First-principles data

With PW91, we obtain for WMoSi4 [C2/m] (+2% biaxial strain in the (001) plane) a density of states within about 0.2 eV of the Fermi energy of 0.104 states/eV per atom.
Calculations on AlB2-type HfB2 [P6/mmm] (uniaxial [0001] strain of +1.5%) with DFT-r2SCAN (remark: without LO-TO splitting) yield a highest-frequency Γ mode without LO–TO splitting of 828 cm^-1.
With SevenNet-l3i5 (machine-learned potential), we obtain for Zr3Mo3GaSn [R3] a VRH shear modulus G of 53.65 GPa, a Hill-averaged Young's modulus of 143.9 GPa, a C11 of 212.7 GPa, a C12 of 109.9 GPa, a C13 of 122.8 GPa and a C33 of 223.4 GPa.
With DFT-PBE, we obtain for matlockite-type SrFCl [P4/nmm] (-1.2% biaxial strain in the (001) plane) a V/N of 20 Å³ per atom. Measurements on unstrained SrFCl (P4/nmm) find a volume of 19.74 Å³/atom (diffraction).